Computed values

At the r2SCAN+SOC level, LaAu2Zn2 (I4/mmm) shows an electronic density of states near the Fermi level (within about 0.2 eV) of 0.548 states/eV per atom.
At the PET-OMat-S (machine-learned potential) level, a (010) slab of Cr3C (Pnma) (16.5 Å slab) shows a specific surface energy of 3.22 J/m2.
At the AM05 level, LaScPd10Ge4 (C2/m) (remark: doubtful: it includes the strain energy of another functional's geometry) shows an E_form of -0.64 eV/atom.
According to PBEsol, substitutional In on the Pd site (In_Pd) in La2Pd2O5 (P42/m) (sublattice concentration 1/8) has an energy of substitution of -0.04 eV.
At the optB88-vdW level, Sn2HfZrS6 (Pmc21) shows a calculated VBM–CBM gap of 1.02 eV.
At the v2-sregTM level, HfS2Cl2 (C2/m) (remark: doubtful) shows an electron band mass of 1.32 m₀.
At the BEEF-vdW level, RhPoBr (C2/m) shows an E_form of -0.42 eV/atom.
According to HSE06, a (110) slab of double perovskite Ba2CaTeO6 (8.9 Å slab) has a mean distance to the closest neighbouring atom of 2.108 angstrom, a slab thickness between the outermost nuclei of 8.349 angstrom and a closest atom–atom distance of 1.866 angstrom.
At the r²SCAN level, the (11-20) surface of HfTiN2 (R-3m) (9.3 Å film) shows a mean distance to the closest neighbouring atom of 2.097 angstrom, a slab thickness between the outermost nuclei of 7.663 angstrom and a closest atom–atom distance of 2.021 angstrom.
At the PBEsol level, Co2Ni3PtCu8 (C2) shows a mean Pt–neighbor distance (12 nearest neighbors) of 2.551 angstrom and a mean Ni–neighbor distance (12 nearest neighbors) of 2.514 angstrom.
According to r2SCAN+rVV10, MnFe5CoNi (Immm) has an electronic density of states near the Fermi level (within about 0.4 eV) of 0.673 states/eV per atom, a spin polarization near E_F of -47.53 % and a largest local magnetic moment (spin contribution) of 2.982 Bohr magnetons.
According to optB88-vdW, MgHg2Zn3Te6 (P3m1) has a calculated HOMO-LUMO gap of 0.198 eV.
According to BLYP, MgCd2Zn2Se5 (R3m) has an electron band mass of 0.10 m₀.
At the LDA level, Sc2Ga3AlN6 (Cmmm) (remark: doubtful: the gap is so narrow that the bands may be inverted) shows a hole eff. mass (directional harmonic avg.) of 0.382 m₀.
According to MACE-MPA-0 (machine-learned potential), a neutral vacant N site (Va_N) (site 4 of 4) in TiW4CN4 (Amm2) (50 atoms per supercell, pure elements as reference) has a formation energy E_f of 2.90 eV.
According to r2SCAN+SOC, a neutral Pd-on-Hf antisite in HfPd3 (Pm-3m) (32-atom cell) (remark: doubtful) has an electronic density of states near the Fermi level (within about 0.4 eV) of 0.307 states/eV per atom.
At the LDA level, a neutral Se-on-Cd antisite (site 1 of 2) in Cd3SnSe4 (P4/mmm) (32-atom cell) shows an electronic density of states near the Fermi level (within about 0.4 eV) of 0.155 states/eV per atom.
At the PET-MAD-S 1.6 (machine-learned potential) level, Ta6Cu3Pd (Amm2) shows a volume of 15.8 Å³/atom.
At the LDA level, ScGaAl (Pnma) (remark: doubtful: it includes the strain energy of another functional's geometry) shows an E_form of -0.57 eV/atom.
At the HISS level, the (100) surface of Cd2Zn3SSe4 (C2) (13.7 Å film) shows a calculated smallest direct gap of 2.135 eV.
At the HSEsol level, Ti4RuAg (P4/mmm) shows a calculated VBM–CBM gap of 0.00 eV.
According to r²SCAN, a (110) slab of Ca4AuSnN2 (Amm2) (7.1 Å slab) has a specific surface energy of 1.03 J/m2.
According to LDA, Mn substituting for Co in Cr2Co (I4/mmm) (1 in 9) has an electronic density of states near the Fermi level (within about 0.4 eV) of 1.040 states/eV per atom and a largest local magnetic moment (spin contribution) of 0.010 Bohr magnetons.
According to SOGGA, a (101) slab of CrN (I4/m) (8.5 Å slab) has an electronic density of states near the Fermi level (within about 0.2 eV) of 0.538 states/eV per atom, a spin polarization near E_F of 10.57 % and a largest local magnetic moment (spin contribution) of 2.088 Bohr magnetons.
At the r2SCAN+SOC level, the (10-10) surface of Sc2RuAl3 (P63/mmc) (13.7 Å film) shows a work function φ of 3.54 eV.
According to r2SCAN+SOC, a (11-20) slab of Nb4GeC2Sb (P-6m2) (8.2 Å slab) has a work function φ of 4.01 eV.
According to HSE06, a neutral vacant N site (Va_N) (site 2 of 2) in BaCuN (P-1) (supercell size: 36 atoms) has a calculated largest energy gap near the Fermi level of 0.584 eV and a calculated HOMO-LUMO gap of 0.000 eV.
At the r2SCAN+D3(BJ) level, NaN3 (C2/m) shows an electron band mass of 1.02 m₀.
At the HSE06 level, PdAgS4 (P2/c) (remark: doubtful: it includes the strain energy of another functional's geometry) shows an E_form of -0.09 eV/atom.
According to HSE06, a (101) slab of Sc2PdCu2 (I4/mmm) (9.6 Å slab) has a calculated VBM–CBM gap of 0.00 eV.
In the lab, CaPtAl (Pnma) shows a volume of 19.82 Å³/atom (293 K, diffraction). At the MACE-MPA-0 (machine-learned potential) level, CaPtAl (P4/nmm) shows a volume of 21.3 Å³/atom.
According to PBEsol, substitutional Cd on the Ag site (Cd_Ag) in CaAg2Se2 (P-3m1) (sublattice concentration 1/12) has a calculated largest energy gap near the Fermi level of 0.368 eV and a calculated HOMO-LUMO gap of 0.000 eV.